crystal, symmetry, system, theory, result, expt.
B-Nb₂O₅, "C2/c, No. 15", -, DFT (PBEsol), lattice constant a 12.79 Å; lattice constant b 4.882 Å; lattice constant c 5.545 Å; density 5.265 g/cm³; mean distance to the nearest neighbour 1.862 Å; β of the conventional cell 104.4 °, "a = 12.73 Å (crystal structure determination, on the paper's own axes), density = 5.29 g/cm³ (B, X-ray)"
WMoTe₄, "P2₁/m, No. 11", -, PBE+D3(BJ), volume 24 Å³ per atom, -
SrMgF₄, "Pmn2₁, No. 31", -, PET-MAD-S 1.6 (machine-learned potential), lowest optical phonon at the zone centre (negative if imaginary) -145.1 cm⁻¹, -
Ti₂Nb₂Co₅Ni, "P4/mmm, No. 123", -, DFT (PBE), net moment 0.4 μB per atom, -
MoSSe, -, "sheet, +1.5% uniaxial strain in its plane, at right angles to a shortest lattice vector", r2SCAN+rVV10, computed smallest direct gap 1.748 eV, -
MoSeTe, P-3m1, -, rev-vdW-DF2, energy of formation -0.4 eV per atom, -
BaZrTi₂O₇, "Imma, No. 74", -, DFT (r2SCAN), hole mass (harmonic mean over directions) 0.795 m_e, -
HfGa4, Im-3m, -, DFT (r2SCAN), density of states within about 0.4 eV of the Fermi level 0.774 states/eV per atom, -
Li₂CuTeS₃I, "Cm, No. 8", "+2% biaxial strain in the (010) plane, other dimensions held", DFT (PBEsol), hole mass (harmonic mean over directions) 0.743 m_e, -
KCu₂NbSe₄, "Ama2, No. 40", -0.8% biaxial strain in the (001) plane, DFT (PBE), volume 27 Å³ per atom, unstrained KCu2NbSe4 (Ama2): volume = 25.42 Å³/atom (diffraction)
CaPd₂PAs, "P4mm, No. 99", -, SevenNet-l3i5 (machine-learned potential), shear modulus (Hill average) 21.71 GPa; Young's modulus (Hill average) 60.69 GPa; elastic constant C11 143.1 GPa; elastic constant C12 69.62 GPa; elastic constant C13 79.88 GPa; elastic constant C33 148.1 GPa, -
PtAgCu₂, "P2, No. 3", -, DFT (PBEsol), density of states within about 0.2 eV of the Fermi level 0.380 states/eV per atom, -